DFT results

compound  symmetry  system  theory  result  expt.
K2Na3AuO4  C2/m  Rb substituting for K, 1 in 6  r2SCAN meta-GGA  lattice constant a 5.763 Å; lattice constant b 10.57 Å; lattice constant c 5.947 Å; mean distance from the doped site to its 4 nearest neighbours 2.743 Å; change in volume per atom 0.819 %  -
HfTe<sub>2</sub> (hafnium telluride)  #186  -  r2SCAN+D3(BJ)  lattice constant a 3.968 Å; lattice constant c 13.77 Å  -
Cu<sub>2</sub>C<sub>3</sub>S<sub>3</sub>  #2  -  r2SCAN meta-GGA  lattice constant a 3.880 Å; lattice constant b 8.243 Å; lattice constant c 8.321 Å  -
La<sub>2</sub>Au<sub>4</sub>GaGe<sub>3</sub> (lanthanum gold gallium germanide)  #21  As<sub>Ge</sub> defect (4-fold site), 1 in every 9 substituted  r2SCAN meta-GGA  lattice constant a 6.290 Å; lattice constant b 6.307 Å; lattice constant c 10.60 Å; mean distance from the doped site to its 4 nearest neighbours 2.660 Å; change in volume per atom 0.335 %  -
ordered Ge<sub>1.5</sub>Si<sub>1.5</sub>N<sub>4</sub>  #146  In<sub>Ge</sub> defect, 1 in every 6 substituted  r2SCAN meta-GGA  lattice constant a 9.486 Å; lattice constant c 5.787 Å; mean distance from the doped site to its 4 nearest neighbours 2.064 Å; change in volume per atom 3.596 %  -
Ti4CuAl5  P3m1  -  r2SCAN meta-GGA  lattice constant a 2.876 Å; lattice constant c 22.28 Å  -
layered LiRhO<sub>2</sub>  #166  Cd<sub>Li</sub> defect, 1 in every 13 substituted  r2SCAN meta-GGA  lattice constant a 3.061 Å; lattice constant c 14.33 Å; mean distance from the doped site to its 6 nearest neighbours 2.265 Å; change in volume per atom 3.118 %  -
YGe  Pnma  In substituting for Ge, 1 in 16  r2SCAN meta-GGA  lattice constant a 8.004 Å; lattice constant b 3.965 Å; lattice constant c 5.805 Å; mean distance from the doped site to its 9 nearest neighbours 3.030 Å; change in volume per atom 1.458 %  -
FrLiHgSe<sub>2</sub> (francium lithium mercury selenide)  #119  -  DFT (PBEsol)  lattice constant a 4.379 Å; lattice constant c 14.70 Å; density 6.932 g/cm³; mean distance to the nearest neighbour 2.897 Å; mean distance from Hg to its 4 nearest neighbours 2.683 Å  -
MgWRh2  P4/mmm  -  r2SCAN meta-GGA  lattice constant a 2.862 Å; lattice constant c 7.200 Å; density 11.65 g/cm³; mean distance to the nearest neighbour 2.697 Å; shortest distance between two atoms 2.686 Å  -
Nb<sub>3</sub>In intermetallic  #223  Bi<sub>Nb</sub> defect, 1 in every 24 substituted  DFT (PBEsol)  lattice constant a 5.290 Å; mean distance from the doped site to its 14 nearest neighbours 3.160 Å; change in volume per atom 1.698 %  -
ilmenite-type ZnSiO<sub>3</sub>  -  Ge<sub>Si</sub> defect, dopant: Ge, 12.5%  HSE06 hybrid DFT  lattice constant a 4.772 Å; lattice constant c 13.83 Å; mean distance from the doped site to its 6 nearest neighbours 1.880 Å; change in volume per atom 1.308 %  -
MnFe4PdNi4  P4mm  -  DFT (PBEsol)  lattice constant a 2.543 Å; lattice constant c 17.65 Å  -
CeIrGe<sub>3</sub> (cerium iridium germanide)  #107  -  DFT (PBEsol)  lattice constant a 4.371 Å; lattice constant c 9.962 Å; density 9.601 g/cm³; mean distance to the nearest neighbour 2.556 Å; shortest distance between two atoms 2.376 Å  a = 4.401 Å (single crystal, 300 K, single-crystal X-ray diffraction)
MgCuPI  Pmm2  -  r2SCAN meta-GGA  lattice constant a 3.708 Å; lattice constant b 4.304 Å; lattice constant c 6.465 Å  -
Hg2Zn4STe5  P1  In substituting for Zn (site 4 of 4), 1 in 12  r2SCAN meta-GGA  lattice constant a 4.389 Å; lattice constant b 8.745 Å; lattice constant c 9.823 Å; mean distance from the doped site to its nearest neighbour 2.515 Å; change in volume per atom 2.321 %  -
CeCoGeH  #129  -  r2SCAN meta-GGA  lattice constant a 3.970 Å; lattice constant c 7.441 Å; density 7.723 g/cm³; mean distance to the nearest neighbour 2.366 Å; shortest distance between two atoms 2.350 Å  a = 4.04, c = 7.735 Å
YbOBr  #129  2D sheet, thickness 1 layer  r2SCAN+D3(BJ)  lattice constant a 3.721 Å  -
Ru2Al3  I4/mmm  Li substituting for Al (next to 6 Al and 8 Ru), 1 in 15  r2SCAN meta-GGA  lattice constant a 3.087 Å; lattice constant c 14.18 Å; mean distance from the doped site to its 14 nearest neighbours 2.786 Å; change in volume per atom -0.054 %  -
ordered MgSn<sub>0.5</sub>Ge<sub>0.5</sub>N<sub>2</sub>  #31  -  r2SCAN meta-GGA  lattice constant a 6.532 Å; lattice constant b 5.856 Å; lattice constant c 5.329 Å  -
Nb<sub>6</sub>CN<sub>2</sub>  -  (10-10) surface slab, roughly 9 angstroms thick, using the ordered phase's crystallographic axes  DFT (PBEsol)  lattice constant a 4.944 Å; lattice constant b 5.303 Å; mean distance to the nearest neighbour 2.095 Å; height between the outermost atoms 7.629 Å  -
V<sub>2</sub>Ir<sub>3</sub>Zn intermetallic  #123  -  r2SCAN meta-GGA  lattice constant a 2.802 Å; lattice constant c 10.45 Å; density 15.05 g/cm³; mean distance to the nearest neighbour 2.602 Å; shortest distance between two atoms 2.565 Å  -
Ba2In2O5  C2/c  Zn substituting for In, 1 in 8  r2SCAN meta-GGA  lattice constant a 10.46 Å; lattice constant b 5.941 Å; lattice constant c 10.44 Å; change in volume per atom -0.590 %  -
Ba<sub>2</sub>RuZnN (barium ruthenium zinc nitride)  #123  C<sub>N</sub> defect, 1 in every 6 substituted  r2SCAN meta-GGA  lattice constant a 5.756 Å; lattice constant c 3.829 Å; mean distance from the doped site to its 2 nearest neighbours 1.912 Å; change in volume per atom 0.843 %  -
SrAu<sub>2</sub>In intermetallic  #166  Ge<sub>In</sub> defect, 1 in every 8 substituted  r2SCAN meta-GGA  lattice constant a 4.734 Å; lattice constant c 15.56 Å; mean distance from the doped site to its 6 nearest neighbours 2.761 Å; change in volume per atom -0.822 %  -
ordered InTe<sub>0.5</sub>Se<sub>0.25</sub>S<sub>0.25</sub>  #160  I<sub>Te</sub> defect (site 2 of 2), 1 in every 8 substituted  r2SCAN+D3(BJ)  lattice constant a 4.149 Å; lattice constant c 51.31 Å; mean distance from the doped site to its 3 nearest neighbours 2.990 Å; change in volume per atom 0.505 %  -
Nb<sub>2</sub>NiAs (niobium nickel arsenide)  #11  -  r2SCAN meta-GGA  lattice constant a 5.115 Å; lattice constant b 3.607 Å; lattice constant c 7.078 Å; density 8.637 g/cm³; mean distance to the nearest neighbour 2.451 Å; β of the conventional cell 109.9 °  -
CuBSSe  #24  Ga<sub>B</sub> defect, 1 in every 10 substituted  r2SCAN meta-GGA  lattice constant a 5.070 Å; lattice constant b 5.254 Å; lattice constant c 9.523 Å; mean distance from the doped site to its 4 nearest neighbours 2.309 Å; change in volume per atom 2.894 %  -
CsCl-type FeSi  -  Mn<sub>Fe</sub> defect, 1 in every 16 substituted  r2SCAN meta-GGA  lattice constant a 2.727 Å; mean distance from the doped site to its 8 nearest neighbours 2.349 Å; change in volume per atom -0.061 %  -
In<sub>2</sub>Ga<sub>5</sub>PAs<sub>6</sub>  #160  -  r2SCAN meta-GGA  lattice constant a 4.071 Å; lattice constant c 70.15 Å  -
CuRhSnSe<sub>4</sub> (copper rhodium tin selenide)  #74  Ti<sub>Rh</sub> defect, 1 in every 4 substituted  r2SCAN meta-GGA  lattice constant a 7.552 Å; lattice constant b 7.628 Å; lattice constant c 10.71 Å; mean distance from the doped site to its 6 nearest neighbours 2.609 Å; change in volume per atom 1.194 %  -
LaZn<sub>2</sub>As<sub>2</sub> (lanthanum zinc arsenide)  #164  -  r2SCAN meta-GGA  lattice constant a 4.293 Å; lattice constant c 6.896 Å; density 6.330 g/cm³; mean distance to the nearest neighbour 2.655 Å; shortest distance between two atoms 2.539 Å  -